{"compound": "In2GaAlSbAs3", "space_group": "Pmm2, orthorhombic", "system": "+1% [010] uniaxial strain", "method": "GW (G0W0 from PBE)", "calculated energy gap [eV]": 0.68}
{"compound": "La2Pd3IrGa4", "space_group": "P4mm, tetragonal", "method": "PET-MAD-S 1.6 (machine-learned potential)", "elastic stiffness constant C44 [GPa]": 24.56, "isotropic Poisson ratio (VRH)": 0.426, "polycrystalline longitudinal sound velocity [km s⁻¹]": 3.687, "polycrystalline shear wave velocity [km s⁻¹]": 1.326, "Debye temperature derived from elastic moduli [K]": 166.8}
{"compound": "MgGaAlO4", "space_group": "Imma, orthorhombic", "system": "(001) in-plane biaxial strain of +3%, no out-of-plane cell relaxation", "method": "PBEsol", "conduction-band effective mass [mₑ]": 0.31}
{"compound": "Hf2Sn2S7Se", "space_group": "Cm, monoclinic", "system": "(001) in-plane biaxial strain of +1%", "method": "PBEsol", "longest Se–neighbour distance in the first coordination sphere [Å]": 2.715, "relative change in the (001) interplanar spacing [%]": -0.432}
{"compound": "Nb4WC5", "space_group": "R-3m, rhombohedral", "method": "PBEsol", "near-Fermi-level density of states (DOS, window half-width ≈ 0.2 eV) [states/eV per atom]": 0.433}
{"compound": "Ti3MoCN", "space_group": "Imm2", "system": "+1.5% uniaxial strain along [010]", "method": "r²SCAN", "atomic volume [Å^3/atom]": 13.0}
{"compound": "Pt2SnTe6", "space_group": "P-3m1, trigonal", "system": "-2% [1-100] uniaxial strain", "method": "PBE+D3(BJ)", "mean transverse normal strain [%]": 0.741}
{"compound": "PtCoNi6", "space_group": "P4/mmm, tetragonal", "method": "LDA", "net magnetization [μ_B/atom]": 0.72}
{"compound": "LaNi2Ge2", "space_group": "I4/mmm, tetragonal", "system": "+1% uniaxial deformation along [001], cell otherwise fixed", "method": "PBE", "near-Fermi-level density of states (DOS, window half-width ≈ 0.2 eV) [states/eV per atom]": 0.803}
{"compound": "YHg", "space_group": "Pm-3m, cubic", "method": "PBEsol", "atomic volume [Å^3/atom]": 24.6, "experiment": "volume = 24.92 Å³/atom (diffraction)"}
{"compound": "InCu2AuSn2", "space_group": "I4mm, tetragonal", "method": "PET-OMat-S (machine-learned potential)", "atomic volume [Å^3/atom]": 20.1}
{"compound": "KYZr2O6", "space_group": "Amm2, orthorhombic", "method": "r²SCAN", "directionally averaged hole effective mass (harmonic mean) [mₑ]": 1.650}
{"compound": "LiPb", "space_group": "P-6m2, hexagonal", "method": "PET-MAD-S 1.6 (machine-learned potential)", "remark": "without LO-TO splitting", "maximum zone-center phonon frequency (no LO-TO splitting) [1/cm]": 336}
{"compound": "LiCrRu2", "space_group": "Fm-3m, cubic", "system": "(001) in-plane biaxial strain of -0.5%", "method": "PET-MAD-S 1.6 (machine-learned potential)", "lowest q = 0 optical phonon frequency ν_opt (minus sign if imaginary) [1/cm]": 152.5}
{"compound": "Fe3CoMn3", "space_group": "Cm, monoclinic", "system": "(100) in-plane biaxial strain of -1%", "method": "MACE-MPA-0 (machine-learned potential)", "atomic volume [Å^3/atom]": 10.6}
{"compound": "2H-carborundum", "space_group": "P63mc, hexagonal", "system": "(0001) in-plane biaxial strain of -0.75%", "method": "PBE", "lowest q = 0 optical phonon frequency ν_opt (minus sign if imaginary) [1/cm]": 255.2}
{"compound": "MnGa2O4", "space_group": "Fd-3m", "method": "optB86b-vdW+U", "net magnetization [μ_B/atom]": 0.00}
{"compound": "InAlB2N4", "space_group": "Pm", "system": "+2% biaxial strain in the (010) plane", "method": "r²SCAN", "remark": "doubtful", "directionally averaged hole effective mass (harmonic mean) [mₑ]": 0.532}
{"compound": "NaYbS2", "space_group": "R-3m, rhombohedral", "system": "+2% [0001] uniaxial strain", "method": "LAK", "remark": "4f levels left out", "E(ε) − E(0) [meV atom⁻¹]": 2.828, "uniaxial stress σ (positive in tension) [GPa]": 1.569}
{"compound": "RuCoSi4", "space_group": "R-3m, rhombohedral", "method": "MACE-MPA-0 (machine-learned potential)", "lowest q = 0 optical phonon frequency ν_opt (minus sign if imaginary) [1/cm]": 86.15}
{"compound": "CsMnTiF6", "space_group": "Imma, orthorhombic", "method": "PBE+U", "atomic volume [Å^3/atom]": 17.8}
{"compound": "Cd7S5Se2", "space_group": "R3m, rhombohedral", "method": "Stillinger-Weber (force field)", "remark": "without LO-TO splitting", "maximum zone-center phonon frequency (no LO-TO splitting) [1/cm]": 377}
{"compound": "Ba2MgIrO6", "space_group": "Fm-3m, cubic", "method": "PBE", "remark": "doubtful", "near-Fermi-level density of states (DOS, window half-width ≈ 0.2 eV) [states/eV per atom]": 0.222, "spin polarization near the Fermi level [%]": 25.17}
{"compound": "Fe2P-type barium dichloride", "system": "-3% [0001] uniaxial strain", "method": "LAK", "E(ε) − E(0) [meV atom⁻¹]": 3.541, "uniaxial stress σ (positive in tension) [GPa]": -1.222}
{"compound": "Na2ZnSe2", "space_group": "P21/c, monoclinic", "method": "PBE", "enthalpy of formation [eV/atom]": -0.94}
{"compound": "Mn2PBr", "space_group": "P3m1, trigonal", "system": "cell parameters taken from Mn2PI", "method": "r²SCAN", "net magnetization [μ_B/atom]": 0.00}
{"compound": "Cu2AuIn2", "space_group": "P3m1, trigonal", "system": "(10-10) in-plane biaxial strain of +2%", "method": "LDA", "near-Fermi-level density of states (DOS, window half-width ≈ 0.2 eV) [states/eV per atom]": 0.253}
{"compound": "GaAlAs2", "space_group": "P3m1", "system": "-2.4% biaxial strain in the (0001) plane", "method": "GFN1-xTB (tight binding)", "remark": "without LO-TO splitting", "maximum zone-center phonon frequency (no LO-TO splitting) [1/cm]": 349}
{"compound": "BaLaAl2Ge2", "space_group": "Pmm2, orthorhombic", "method": "PBE", "enthalpy of formation [eV/atom]": -0.55}
{"compound": "ZnPb2O3", "system": "atomically thin sheet, cell parameters taken from ZnSn2O3", "method": "PBE", "remark": "doubtful", "directionally averaged hole effective mass (harmonic mean) [mₑ]": 0.803}
{"compound": "GaAlO3", "space_group": "R3c, rhombohedral", "system": "(0001) in-plane biaxial strain of -2%", "method": "PBE", "remark": "doubtful", "average in-plane normal stress (+ tensile, − compressive) [GPa]": -10.42}
{"compound": "D022 tantalum trialuminide", "method": "r²SCAN", "atomic volume [Å^3/atom]": 15.6, "experiment": "volume = 15.75 Å³/atom (293 K, diffraction)"}